How well do first-principles methods describe C6HF5O (Cc)?

### Volume
| source | value | notes |
|---|---|---|
| experiment | 12.02 Å³/atom | 292 K, diffraction |
| LDA | 10.12 Å³/atom | calculated |
| r2SCAN+D3(BJ)-ATM | 11.13 Å³/atom | calculated |
| HSE06+D3(BJ) | 11.84 Å³/atom | calculated |
| PET-OMat-S+D3(BJ) (machine-learned potential) | 11.95 Å³/atom | calculated |
| rVV10 | 11.04 Å³/atom | calculated |
| r2SCAN+D3(BJ) | 11.04 Å³/atom | calculated |